{"compound": "HfLi8O6", "space_group": "R-3, rhombohedral", "method": "GLLB-SC", "theoretical electronic band gap [eV]": 8.84}
{"compound": "AlIn3B2N6", "space_group": "Cm, monoclinic", "method": "SevenNet-l3i5 (machine-learned potential)", "average volume per atom [Å³ per atom]": 11.4}
{"compound": "Al4Ni3Pt", "space_group": "Cmmm, orthorhombic", "system": "+4.5% shear strain between [001] and [010]", "method": "PBEsol", "electronic density of states near the Fermi level (within about 0.2 eV) [states/eV per atom]": 0.371, "E_strain [meV/atom]": 8.960, "shear stress [GPa]": 5.156}
{"compound": "Cu3Ru5", "space_group": "Im-3m, cubic", "system": "at 2 GPa", "method": "PBEsol", "a [Å]": 5.894, "density [g/cm^3]": 11.29, "mean distance to the closest neighbouring atom [Å]": 2.552, "shortest Ru–X distance (X in the first shell) [Å]": 2.552, "longest Ru–neighbour distance in the first coordination sphere [Å]": 2.552, "volume strain εV [%]": -0.762}
{"compound": "Si2N2O", "space_group": "Cmc21", "system": "+1% uniaxial strain along [001]", "method": "PET-OMat-S (machine-learned potential)", "E_strain [meV/atom]": 1.236, "uniaxial stress (+ tensile, − compressive) [GPa]": 3.209}
{"compound": "Ag6MgCl8", "space_group": "Fm-3m, cubic", "system": "-0.8% biaxial strain in the (110) plane", "method": "PBEsol", "theoretical smallest valence-to-conduction band gap at the same k-point [eV]": 0.956}
{"compound": "HfZrO4", "space_group": "P21/m", "system": "on the lattice of HfTiO4", "method": "PBE0", "theoretical smallest valence-to-conduction band gap at the same k-point [eV]": 7.165}
{"compound": "4H-ZnS", "space_group": "P63mc, hexagonal", "system": "started as P63mc (form 2)", "method": "Stillinger-Weber (force field)", "shear modulus (VRH average) [GPa]": 22.28, "modulus of elasticity (Hill average) [GPa]": 61.14, "elastic constant C11 [GPa]": 111.2, "elastic constant C12 [GPa]": 65.25, "elastic constant C13 [GPa]": 63.42, "elastic constant C33 [GPa]": 112.0, "expt.": "ZnS (F-43m): Young's modulus 74 GPa (polycrystal, standard CVD); ZnS (sphalerite, F-43m): shear modulus 31.5 GPa (298 K)"}
{"compound": "Ga4PN3", "space_group": "P-43m, cubic", "method": "RPBE", "average volume per atom [Å³ per atom]": 14.1}
{"compound": "LaSbTe", "space_group": "P4/nmm, tetragonal", "system": "+0.8% biaxial strain in the (110) plane", "method": "PET-OMat-S (machine-learned potential)", "E_strain [meV/atom]": 1.395, "average in-plane normal stress (+ tensile, − compressive) [GPa]": 0.872}
{"compound": "CoCaKF6", "space_group": "P1, triclinic", "method": "PBE+U", "a [Å]": 5.353, "lattice parameter b [Å]": 9.574, "c-axis length [Å]": 9.630}
{"compound": "CdBaN2C2S2Cl2", "space_group": "Pm, monoclinic", "system": "on the lattice of BaPbN2C2S2Cl2", "method": "PBEsol", "remark": "doubtful", "average electron effective mass [m0]": 0.84}
{"compound": "TiAlPbLaO6", "space_group": "F-43m, cubic", "system": "+3% uniaxial strain along [001], other dimensions held", "method": "HSEsol", "theoretical electronic band gap [eV]": 3.72}
{"compound": "Ta2O5", "space_group": "Cmmm, orthorhombic", "method": "PBEsol", "a [Å]": 3.849, "lattice parameter b [Å]": 13.01, "c-axis length [Å]": 3.868, "density [g/cm^3]": 7.575, "mean distance to the closest neighbouring atom [Å]": 1.937, "shortest O–X distance (X in the first shell) [Å]": 1.904, "expt.": "Ta2O5 (orthorhombic): density 8.02 g/cm³ (theoretical density)"}
{"compound": "VTaN2", "space_group": "P4/mmm, tetragonal", "system": "at 2.5 GPa", "method": "PBEsol", "volume strain εV [%]": -0.709}
{"compound": "L10 PdFe", "system": "at 2.5 GPa", "method": "PBEsol", "a [Å]": 2.652, "c-axis length [Å]": 3.696, "density [g/cm^3]": 10.37, "mean distance to the closest neighbouring atom [Å]": 2.633, "shortest Pd–X distance (X in the first shell) [Å]": 2.633, "longest Pd–neighbour distance in the first coordination sphere [Å]": 2.652, "expt.": "PdFe (L1_0, P4/mmm) at ambient pressure: a = 2.73, c = 3.73 Å (small primitive tetragonal cell)"}
{"compound": "NiPtSi", "space_group": "F-43m, cubic", "method": "PBEsol", "electronic density of states near the Fermi level (within about 0.2 eV) [states/eV per atom]": 0.593, "average band velocity magnitude at EF [10⁵ m/s]": 6.796}
{"compound": "ScZnInO4", "space_group": "R3m", "method": "MACE-MPA-0 (machine-learned potential)", "remark": "without LO-TO splitting", "highest-frequency Γ mode without LO–TO splitting [1/cm]": 561}
{"compound": "SnPbSTe", "space_group": "Pmm2, orthorhombic", "system": "+1% biaxial strain in the (001) plane, other dimensions held", "method": "LDA", "theoretical electronic band gap [eV]": 0.00}
{"compound": "t-Te", "method": "r2SCAN+D4", "theoretical electronic band gap [eV]": 0.42, "expt.": "band gap 0.33 eV"}
{"compound": "MgBaGe", "space_group": "F-43m, cubic", "method": "SevenNet-l3i5 (machine-learned potential)", "average volume per atom [Å³ per atom]": 33.1, "expt.": "MgBaGe (P4/nmm): volume 28.42 Å³/atom (diffraction)"}
{"compound": "Hf2Se3S", "system": "sheet", "method": "revTPSS", "average electron effective mass [m0]": 0.32}
{"compound": "B2 TlMg", "space_group": "Pm-3m, cubic", "system": "-0.75% biaxial strain in the (001) plane", "method": "PET-MAD-S 1.6 (machine-learned potential)", "average volume per atom [Å³ per atom]": 23.9, "expt.": "unstrained TlMg (Pm-3m): volume 23.88 Å³/atom (diffraction)"}
{"compound": "TiHf4S2Se8", "space_group": "P3m1, trigonal", "method": "optB86b-vdW", "electronic density of states near the Fermi level (within about 0.4 eV) [states/eV per atom]": 0.148}